Calculated properties

InNiZr<sub>2</sub>Cd (space group Cmmm) was studied in PBE, where its enthalpy of formation equals -0.3 eV atom⁻¹.
Within PBE, SnAl<sub>2</sub>SrO<sub>6</sub> (space group R32) is found to have a V/N of 11 Å³ per atom.
ordered CdSe<sub>0.5</sub>Te<sub>0.5</sub> (space group P3m1) was studied in r²SCAN+rVV10, where its bulk modulus equals 47 GPa.
Cd<sub>2</sub>BeSSe<sub>2</sub> (space group Imm2) was studied in PET-OMat-S (machine-learned potential), where its enthalpy of formation equals -0.7 eV atom⁻¹.
Within WC, PbSiS3 (space group R3c) (uniaxially strained by -2% along [0001]) is found to have a V/N of 26 Å³ per atom.
Within PBE+U, Pb<sub>4</sub>Fe<sub>3</sub>Gd<sub>3</sub> (space group I-43d) is found to have a largest on-site spin moment of 7.000 μB.
Al<sub>3</sub>GaIn<sub>2</sub>N<sub>6</sub> (space group P3m1) was studied in PBE (remark: without LO-TO splitting), where its highest phonon wavenumber at q = 0 (without LO–TO splitting) equals 788 1/cm.
PtCu5 (space group P-3m1) was studied in MACE-MPA-0 (machine-learned potential), where its elastic tensor component C<sub>44</sub> equals 48.44 GPa, its Poisson's ratio ν<sub>H</sub> in the Hill approximation equals 0.331, its longitudinal wave speed c<sub>L</sub> in a polycrystal equals 4.568 km s⁻¹, its polycrystalline transverse sound velocity equals 2.295 km s⁻¹ and its θ<sub>D</sub> from elastic constants equals 327.0 K.
Within PET-OMat-S (machine-learned potential), Ba2YNbO6 (space group Fm-3m) is found to have an isotropic shear modulus μ (Hill approximation) of 76.68 GPa, an isotropic Young's modulus in the Voigt–Reuss–Hill (VRH) scheme of 192.9 GPa, an elastic tensor component C<sub>11</sub> of 260.4 GPa, an elastic tensor component C<sub>12</sub> of 69.07 GPa, an elastic tensor component C<sub>44</sub> of 66.10 GPa and a Poisson's ratio ν<sub>H</sub> in the Hill approximation of 0.258. In the lab, Ba2YNbO6 (Fm-3m) shows a Young's modulus of 217 GPa (nanoindentation).
Within PET-OMAD-S (machine-learned potential), PdSe (space group P4<sub>2</sub>/m) is found to have a V/N of 19 Å³ per atom. Measurements on PdSe (P42/mbc) find a volume of 19.50 Å³/atom (153 K, diffraction).
Within LDA, Al<sub>3</sub>PAs<sub>2</sub> (space group Imm2) (+1% uniaxial strain along [010]) is found to have a calculated band gap of 1.4 eV.
Al<sub>3</sub>YO<sub>6</sub> (space group R3) (-3.6% uniaxial strain along [0001]) was studied in LDA, where its softest optical mode frequency at q = 0 (negative if unstable) equals 163.1 1/cm.
WAl2 (space group P6222) (on the lattice of WSi2) was studied in SevenNet-0 (machine-learned potential), where its elastic tensor component C<sub>44</sub> equals 15.12 GPa, its Poisson's ratio ν<sub>H</sub> in the Hill approximation equals 0.434, its longitudinal wave speed c<sub>L</sub> in a polycrystal equals 5.223 km s⁻¹, its polycrystalline transverse sound velocity equals 1.780 km s⁻¹ and its θ<sub>D</sub> from elastic constants equals 252.1 K.
An atomically thin sheet of NiHgCl<sub>4</sub> was studied in HSE06, where its calculated band gap equals 3.8 eV.
Within r2SCAN, Nb<sub>2</sub>SiAs (space group P6<sub>3</sub>/mmc) is found to have a density ρ of 6.847 g/cc, a mean NN distance of 2.552 angstrom, a unit-cell edge length a of 3.663 angstrom, a c of 12.06 angstrom and a mean distance d<sub>avg</sub> of the 6 nearest atoms from the Si site of 2.503 angstrom.
alpha-PtO<sub>2</sub> (space group P-3m1) (+3.6% biaxial strain in the (0001) plane) was studied in LDA, where its V/N equals 11 Å³ per atom.
GeO2 (space group Cc) (+1.5% biaxial strain in the (001) plane) was studied in LDA (remark: doubtful), where its orientationally averaged effective hole mass (harmonic average) equals 5.125 m₀.
Ga<sub>2</sub>Th (space group P6/mmm) (+1.5% biaxial strain in the (0001) plane) was studied in r2SCAN, where its DOS near E<sub>F</sub> (about ±0.2 eV) equals 0.222 states/eV per atom, its energy relative to the unstrained structure equals 5.417 meV per atom and its mean in-plane normal stress in the tension-positive convention equals 2.623 GPa.
Al<sub>2</sub>PtCo (space group P4/mmm) was studied in PBE, where its unit-cell edge length a equals 3.002 angstrom, its c equals 5.898 angstrom, its density ρ equals 9.619 g/cc, its mean NN distance equals 2.551 angstrom, its distance from cobalt to the closest atom in its first coordination shell equals 2.515 angstrom and its distance from cobalt to the furthest atom in its first coordination sphere equals 2.515 angstrom.
An atomically thin sheet of HfSe<sub>2</sub> (-1% biaxial strain in its plane) was studied in PBE, where its ionization potential (IP) equals 6.5 eV.
Within PBEsol, Ru4GeSi3 (space group R3) (+1% biaxial strain in the (0001) plane) is found to have a calculated smallest valence-to-conduction band gap at the same k-point of 0.284 eV.
Within GFN1-xTB (tight binding), brookite TiO2 (space group Pbca) (+1.2% biaxial strain in the (001) plane) is found to have a V/N of 10 Å³ per atom. Measurements on unstrained TiO2 (Pbca) find a volume of 10.72 Å³/atom (diffraction).
Fe<sub>2</sub>BiLaO<sub>6</sub> (space group R32) was studied in PBEsol, where its V/N equals 11 Å³ per atom.
Within PBE, WGeO4 (space group I-4m2) is found to have a calculated band gap of 0.0 eV.
Within PBEsol, PtPbSeTe (space group P4/mmm) is found to have a bulk modulus of 81 GPa.
Within PBE, ordered Hf<sub>0.5</sub>Zr<sub>0.5</sub>GeO<sub>4</sub> (space group I-4) (+0.75% biaxial strain in the (001) plane) is found to have a calculated band gap of 4.0 eV.
Within r2SCAN, LiOH (space group R3m) (-4.5% uniaxial strain along [0001], other dimensions held) is found to have an energy relative to the unstrained structure of 5.508 meV per atom and a uniaxial stress σ (positive in tension) of -5.295 GPa.
TiMoCN (space group Cm) (-2.4% biaxial strain in the (001) plane) was studied in LDA, where its DOS near E<sub>F</sub> (about ±0.4 eV) equals 0.361 states/eV per atom, its energy relative to the unstrained structure equals 23.16 meV per atom and its mean in-plane normal stress in the tension-positive convention equals -15.25 GPa.
Within PBE, CdRbF<sub>3</sub> (space group Pm-3m) (-0.75% biaxial strain in the (110) plane) is found to have a total (electronic + ionic) dielectric constant of 15.
Within LDA, SnPbSSe (space group Pmm2) (remark: doubtful) is found to have a softest optical mode frequency at q = 0 (negative if unstable) of -100.4 1/cm.
Within LAK, an atomically thin sheet of InB<sub>2</sub>N<sub>3</sub> (+1.5% uniaxial strain in its plane, at right angles to a shortest lattice vector) is found to have a CBM depth below vacuum of 1.8 eV.
W<sub>3</sub>Ta (space group Ama2) (+0.75% uniaxial strain along [001]) was studied in PBE, where its distance from tungsten to the furthest atom in its first coordination sphere equals 3.194 angstrom and its mean strain normal to the load axis equals -0.267 %.